PET-OMAD-S (machine-learned potential) predicts that Sb_Si in tetragonal LiRh2Si2 (P4/mbm, no. 127) (1 in 12) has a substitution energy of 1.94 eV. PBEsol gives the (010) surface of orthorhombic Fe3Ni (Cmmm, no. 65) (5.8 Å film) a density of states within about 0.2 eV of the Fermi level of 0.898 states/eV per atom, a spin polarisation near the Fermi level of -52.58 % and a largest spin moment on one atom of 2.807 μB. PBE+D3(BJ) gives a 2D sheet of monoclinic Bi2Sb2S3Te3 (Cm, no. 8) (1 layer) an energy of formation of -0.17 eV per atom. PBE predicts that orthorhombic Li4GeO4 (Cmcm, no. 63) has a lattice constant a of 7.857 Å, a lattice constant b of 7.397 Å, a lattice constant c of 6.111 Å, a density of 3.074 g/cm³, a mean distance to the nearest neighbour of 1.862 Å and a mean distance from Ge to its 4 nearest neighbours of 1.790 Å. In the lab, Li4GeO4 (Cmcm) shows a = 7.76, b = 7.36, c = 6.05 Å (diffraction, on the paper's own axes). PBEsol predicts that Zn substituting for B in AlBN2 (Pmc21) (1 in 16) has a calculated widest gap near the Fermi level of 3.921 eV and a calculated gap between filled and empty levels of 0.000 eV. SCAN gives Br_Se (3-fold site) in rhombohedral Mo6TlSe8 (R-3, no. 148) (1 in 16) a density of states within about 0.4 eV of the Fermi level of 0.415 states/eV per atom. PBE+D3(BJ) predicts that a 2D sheet of rhombohedral InGaSeTe (R3m, no. 160) (3 layers) has a cleavage energy of 0.33 J/m². r2SCAN gives the (11-20) surface of trigonal InAl2BP4 (P3m1, no. 156) (3.8 Å film) a mean distance to the nearest neighbour of 2.166 Å, a distance between the film's outermost nuclei of 2.741 Å and a shortest distance between two atoms of 1.886 Å. PBEsol gives the (11-20) surface of ZrMoN2 (P-6m2) (4.4 Å film) a surface energy of 2.48 J/m². r²SCAN+D3(BJ) gives a neutral O vacancy in BaSb2O6 (P-31m) (27-atom cell, from the pure elements) (remark: doubtful: it includes the strain energy of another functional's geometry) a defect formation energy of 4.14 eV. PBE+D3(BJ) predicts that neutral V_S (site 1 of 6) in monoclinic PdTaNbS6 (Cm, no. 8) (27-atom cell) has a density of states within about 0.4 eV of the Fermi level of 0.275 states/eV per atom. PBEsol gives the (100) surface of HfO2 (P42/nmc) (8.9 Å film) an electron affinity of 1.85 eV. Measurements on HfO2 (phase not stated) find an electron affinity of 2.5 eV.